Calculated properties

formula  space group  functional  average volume per atom [Å3/atom]  measured
monoclinic lanthanum tantalum nitride (La<sub>3</sub>Ta<sub>3</sub>N<sub>8</sub>)  Pc, #7  r²SCAN  14.1  -
triclinic calcium nickel iron oxide (Ca<sub>4</sub>Ni<sub>11</sub>FeO<sub>16</sub>)  P1, #1  r2SCAN+U  10.2  -
trigonal intermetallic IrPdSn<sub>2</sub>  P-3m1, #164  r2SCAN+rVV10  19.6  -
Ni6SiO8  Fm-3m  r2SCAN+U  9.5  -
monoclinic NaLiBiSbSe<sub>4</sub>  P2/m, #10  r2SCAN+rVV10  24.8  -
CoRh2Zn  Fm-3m  r²SCAN  13.2  -
trigonal thallium platinum selenide (TlPt<sub>2</sub>Se<sub>3</sub>)  P-3m1, #164  r²SCAN  24.2  -
Ca3Ge2  P4/mbm  r²SCAN  26.8  -
cubic Mg<sub>2</sub>GeTe<sub>4</sub>  Fd-3m, #227  r2SCAN+rVV10  29.6  -
Tl2Mg7Hg7Cd16S32  P-42m  HSEsol  24.6  -
monoclinic Cd<sub>2</sub>ZrSiN<sub>4</sub>  Pc, #7  r²SCAN  13.8  -
triclinic Bi<sub>3</sub>HfTiTa<sub>11</sub>O<sub>36</sub>  P1, #1  r2SCANh  12.9  -
rhombohedral Sr<sub>3</sub>Zn<sub>2</sub>As<sub>2</sub>Se<sub>2</sub>  R-3m, #166  r2SCAN+rVV10  25.6  -
monoclinic CsGeSe<sub>2</sub>  C2/m, #12  r2SCAN+rVV10  35.2  -
cubic Ag (elemental silver)  P4<sub>1</sub>32, #213  r2SCAN+rVV10  17.4  Ag (Fm-3m): volume 16.87 Å³/atom (diffraction)
Mg3W4Se8Br6  P312  r2SCAN+rVV10  24.2  -
tetragonal strontium silver telluride (SrAgTe<sub>2</sub>)  P4/nmm, #129  r²SCAN  29.6  -
CaCu5-type YCo<sub>5</sub>  -  r²SCAN  13.8  volume 13.88 Å³/atom (diffraction)
rooseveltite (bismuth(III) arsenate)  -  HSE  13.7  volume 13.35 Å³/atom (diffraction)
tetragonal molybdenum arsenide (Mo<sub>3</sub>As)  P4/nmm, #129  r²SCAN  15.8  -
rhombohedral CsRhGeSe<sub>2</sub>S<sub>2</sub>  R3, #146  r²SCAN  29.6  -
tetragonal Ac<sub>6</sub>AsS<sub>5</sub>  P4/mmm, #123  r²SCAN  29.2  -
rhombohedral Cs<sub>2</sub>La<sub>2</sub>AsS<sub>2</sub>  R-3m, #166  optB86b-vdW  37.7  -
monoclinic titanium chromium carbide (TiCrC<sub>2</sub>)  P2<sub>1</sub>/m, #11  r²SCAN  9.4  -